1. TiPt4Al (No. 65), +3% biaxial strain in the (001) plane, other dimensions held: DFT-HSE06 lowest zone-center optical phonon frequency (negative if imaginary) 45.96 cm^-1
2. rhombohedral LaGaO3 (R-3c), -2% uniaxial strain along [0001]: HSE06+BSE real part of the complex refractive index at 589 nm with excitonic effects 2.179
3. In2Al4N3As3 (No. 156): DFT-PBEsol bulk modulus B0 93 GPa
4. NbAs (No. 109), +2% biaxial strain in the (110) plane: vdW-DF3-opt2 energy difference ΔE with respect to the unstrained lattice 15.56 meV/atom, average in-plane stress (σxx + σyy)/2 (tensile > 0) 7.117 GPa
5. Hg3ZnSe4 (I-42m): HISS mean atomic volume 27.1 Å³/atom
6. LiO (No. 136), -0.8% uniaxial strain along [100]: DFT-HSE06 mean atomic volume 9.7 Å³/atom; vs experiment: unstrained LiO (P63/mmc): volume 8.37 Å³/atom (diffraction)
7. Ta3Si (Pm-3m): MS-B86bl calculated bandgap energy 0.00 eV; vs experiment: Ta3Si (A15, Pm-3n): band gap 0 eV (a metal, no gap)
8. SrNi2P2 (No. 139): DFT-HSE06 (remark: doubtful: it includes the strain energy of another functional's geometry) ΔEf -0.79 eV/atom